Task: estimate the hybrid DFT (HSE06) result for Fe2PtPdNi2 in P4/mmm.
Answer: calculated E_gap 0.00 eV

Q: What does HISS give for a sheet of Ta2W2S7Se in Cm (2 layers)?
A: The calculated E_gap is 0.43 eV.

Q: What does DFT (r2SCAN) give for Pb2In3GaO8 in R-3m?
A: The calculated E_gap is 1.79 eV.

Q: What does hybrid DFT (HSE06) give for orthorhombic TaIr2Co in No. 40?
A: The calculated E_gap is 0.00 eV.

Q: What does DFT (PBEsol) give for a cubic Mg6Ga2N(111) slab in No. 225 (14.9 Å film)?
A: The calculated E_gap is 0.00 eV.

Q: What does PBEsol+DMFT give for orthorhombic Co3IrAlGa3 in No. 47?
A: The calculated E_gap is 0.00 eV.

Q: What does hybrid DFT (HSE06) give for rhombohedral SrNiCu2 in No. 160?
A: The calculated E_gap is 0.00 eV.

Task: estimate the hybrid DFT (HSE06) result for a monoclinic Tl2ReCl2Br4(001) slab in No. 12 (5.9 Å film) (remark: not the ground state).
Answer: calculated E_gap 2.53 eV

Q: What does AM05 give for cubic Sc4As3Se in No. 221?
A: The calculated E_gap is 0.00 eV.

Q: What does hybrid DFT (HSE06) give for a tetragonal Pt7AlGe2(100) slab in No. 139 (7.9 Å film)?
A: The calculated E_gap is 0.00 eV.

Q: What does HSE12s give for monoclinic In4Bi in No. 12?
A: The calculated E_gap is 0.00 eV.

Q: What does hybrid DFT (HSE06) give for the (100) surface of InSeO3F in P-1 (8.2 Å film)?
A: The calculated E_gap is 4.65 eV.

Task: estimate the DFT (PBEsol) result for AgCuF6 in C2.
Answer: calculated E_gap 0.00 eV

Q: What does hybrid DFT (HSE06) give for the (100) surface of LaAgO in P4/nmm (8.0 Å film)?
A: The calculated E_gap is 0.15 eV.

Q: What does hybrid DFT (HSE06) give for monoclinic Pb3STe2 in No. 12?
A: The calculated E_gap is 0.90 eV.

Q: What does HSE12s give for the (11-20) surface of Ti3WRu4 in R-3m (4.3 Å film)?
A: The calculated E_gap is 0.00 eV.

Q: What does TM give for InGa3PBi3 in Amm2?
A: The calculated E_gap is 0.00 eV.

Task: estimate the DFT (r2SCAN) result for an orthorhombic Nb8Fe(001) slab in No. 69 (13.6 Å film).
Answer: calculated E_gap 0.00 eV

Q: What does hybrid DFT (HSE06) give for orthorhombic Sr4Al2InPbBi8 in No. 25?
A: The calculated E_gap is 0.00 eV.

Task: estimate the r2SCAN+rVV10 result for an ultrathin sheet of hexagonal ZrTe2 in No. 186 (3 layers).
Answer: calculated E_gap 0.00 eV

Q: What does SOGGA give for triclinic Pt9Ag2Au4 in No. 2?
A: The calculated E_gap is 0.00 eV.

Task: estimate the HSEsol result for a trigonal MgCd2Se2Te(11-20) slab in No. 156 (6.6 Å film).
Answer: calculated E_gap 2.53 eV

Task: estimate the DFT (r2SCAN) result for a tetragonal PdTl2Br2Cl4(100) slab in No. 139 (10.4 Å film).
Answer: calculated E_gap 0.98 eV

Task: estimate the HSE12s result for a tetragonal Pd4Ag5(001) slab in No. 139 (6.0 Å film).
Answer: calculated E_gap 0.00 eV

Q: What does hybrid DFT (HSE06) give for a tetragonal ThNCl(101) slab in No. 129 (10.5 Å film)?
A: The calculated E_gap is 3.74 eV.
When bulk ThNCl (P4/nmm) is measured, the band gap is 3.79 eV (UV-vis diffuse reflectance).

Task: estimate the hybrid DFT (HSE06) result for the (010) surface of B4PAs2Sb in Cm (8.5 Å film).
Answer: calculated E_gap 1.21 eV

Task: estimate the MS0 result for an ultrathin sheet of rhombohedral LuOBr in No. 166 (1 layer).
Answer: calculated E_gap 4.37 eV

Task: estimate the hybrid DFT (HSE06) result for a monoclinic CdHgSe2(010) slab in No. 8 (10.8 Å film).
Answer: calculated E_gap 1.47 eV

Q: What does DFT (r2SCAN) give for a tetragonal PtIn5(110) slab in No. 140 (7.0 Å film)?
A: The calculated E_gap is 0.00 eV.

Q: What does r2SCAN+rVV10 give for an orthorhombic RuNiSi(100) slab in No. 62 (8.2 Å film)?
A: The calculated E_gap is 0.00 eV.

Task: estimate the HISS result for an orthorhombic SnO2(001) slab in No. 62 (11.3 Å film).
Answer: calculated E_gap 4.00 eV
As measured, bulk SnO2 (rutile, P42/mnm) has a band gap of 3.7 eV.

Q: What does HSE12s give for monoclinic AgInTeSe in No. 4?
A: The calculated E_gap is 0.70 eV.